Simulation summary

In2TeS4 (C2/m)
functional: r2SCAN+D4
mean atomic volume: 26.3 Å3/atom

rambergite (manganese(II) sulfide), at a pressure of 1.5 GPa
functional: DFT (PBEsol)
remark: not the ground state
mean atomic volume: 20.6 Å3/atom
measured: MnS (F-43m) at ambient pressure: volume 21.95 Å³/atom (diffraction)

Y7In2Se3 (yttrium indium selenide) (#12)
functional: r2SCAN meta-GGA
mean atomic volume: 27.3 Å3/atom

intermetallic Ni3AlZn2Ga (#12), -2.4% biaxial strain parallel to (010)
functional: DFT (PBEsol)
mean atomic volume: 12.5 Å3/atom

intermetallic TiMnFePt (#47), uniaxial strain ∥ [001]: -2.4%
functional: CHGNet 0.3.0 (machine-learned potential)
mean atomic volume: 13.6 Å3/atom

intermetallic PtHg5 (#189)
functional: MACE-MPA-0 (machine-learned potential)
remark: doubtful: it relaxed to a cell whose proportions differ from the given one's by over 8%
mean atomic volume: 22.6 Å3/atom

C12H16CdN2Se8 (C2/m)
functional: r2SCAN+D3(BJ)-ATM
mean atomic volume: 15.1 Å3/atom

HfNbCoGe2 (hafnium niobium cobalt germanide) (#12), +2% biaxial strain parallel to (001)
functional: MACE-MPA-0 (machine-learned potential)
mean atomic volume: 16.1 Å3/atom

Tl2Cu2ZrSe4 (thallium copper zirconium selenide) (#12), +0.5% biaxial strain parallel to (001)
functional: DFT (PBEsol)
mean atomic volume: 22.6 Å3/atom

TaPtSi (tantalum platinum silicide) (#62)
functional: PET-OMat-S (machine-learned potential)
mean atomic volume: 15.3 Å3/atom

Mg4SeSTe2 (#40)
functional: r2SCAN meta-GGA
mean atomic volume: 28.7 Å3/atom

Na2AgAuTe2 (sodium silver gold telluride) (#187)
functional: PET-OMat-S (machine-learned potential)
mean atomic volume: 27.6 Å3/atom

Cu2InGaTe4 (copper indium gallium telluride) (#121)
functional: r2SCAN meta-GGA
mean atomic volume: 28.8 Å3/atom

CsTlCu2Br4 (I222)
functional: PET-OMat-S (machine-learned potential)
mean atomic volume: 37.6 Å3/atom

intermetallic RuCoNi2 (#44), uniaxial strain ∥ [001]: -1.5%
functional: DFT (PBEsol)
mean atomic volume: 11.2 Å3/atom

CdZn5S6 (cadmium zinc sulfide) (#146)
functional: Stillinger-Weber (force field)
mean atomic volume: 20.6 Å3/atom

intermetallic Sc3Cu2Li (#123)
functional: DFT (PBEsol)
mean atomic volume: 17.9 Å3/atom

W4Mo3 (I4/mmm)
functional: PET-MAD-S 1.6 (machine-learned potential)
mean atomic volume: 15.9 Å3/atom

Cs2CuIrCl6 (cesium copper iridium chloride) (#225)
functional: SevenNet-l3i5 (machine-learned potential)
mean atomic volume: 25.4 Å3/atom

InAsSSe2 (P3m1)
functional: r2SCAN+rVV10
mean atomic volume: 23.4 Å3/atom

Ga3In4As4Sb3 (#160), +1% biaxial strain parallel to (0001)
functional: SOGGA11
mean atomic volume: 29.3 Å3/atom

Ti8Ge (titanium germanide) (#139), uniaxial strain ∥ [110]: +1%
functional: MACE-MPA-0 (machine-learned potential)
remark: doubtful: it relaxed to a cell whose proportions differ from the given one's by over 8%
mean atomic volume: 16.6 Å3/atom

tin monoselenide (#87), -1.6% biaxial strain parallel to (001)
functional: PET-OMat-S (machine-learned potential)
mean atomic volume: 34.8 Å3/atom
measured: unstrained SnSe (Fm-3m): volume 27.27 Å³/atom (diffraction)

CaCuF6 (calcium copper fluoride) (#12)
functional: DFT (PBEsol)
mean atomic volume: 11.7 Å3/atom